Ag2Cs3I [P4/mmm]
functional: DFT (PBEsol)
lowest Γ-point phonon frequency excluding acoustic modes (imaginary reported as negative): 27.21 cm^-1

ZnHg2SeTe2 [Imm2], at 1.5 gigapascals
functional: DFT (PBEsol)
remark: without LO-TO splitting
ω_max(Γ): 189 cm^-1

TlLi2PO4 [I-42m]
functional: DFT (PBEsol)
computed energy band gap: 3.3 eV

wolframite-type scandium niobate [P2/c]
functional: PET-OMAD-S (machine-learned potential)
cell volume per atom: 12 A^3/atom

Be3ZnSe4 [P-43m], at 10 GPa
functional: optB88-vdW
remark: without LO-TO splitting
ω_max(Γ): 606 cm^-1

Zn3Cu2Ca [P6/mmm]
functional: r2SCAN meta-GGA
cell volume per atom: 16 A^3/atom

TaScCa2O6 [P4/mmm]
functional: MACE-MPA-0 (machine-learned potential)
bulk elastic modulus: 157 GPa

Ag2HgSiTe4 [I-42m]
functional: DFT-LDA
cell volume per atom: 30 A^3/atom

zinc-blende aluminum nitride, -3% axial strain in the [110] direction
functional: evGW0@r2SCAN
computed smallest direct gap: 6.375 eV
measured: AlN (F-43m): smallest direct gap = 5.93 eV (film, spectroscopic ellipsometry)

AuS2Cl [C2221]
functional: PET-OMat-S+D3(BJ) (machine-learned potential)
remark: without LO-TO splitting
ω_max(Γ): 642 cm^-1

Sn2ZnPbSe4 [Pmmm]
functional: MACE-MPA-0 (machine-learned potential)
GH: 14.02 GPa
E_Hill: 38.50 GPa
Poisson's ratio (Hill): 0.373
speed of sound (longitudinal, polycrystalline): 3.245 km s⁻¹
S-wave velocity of the polycrystalline material: 1.461 km s⁻¹
elastic Debye temperature θD: 165.4 K

Al2CuLiTe4 [I-4]
functional: DFT (PBEsol)
cell volume per atom: 28 A^3/atom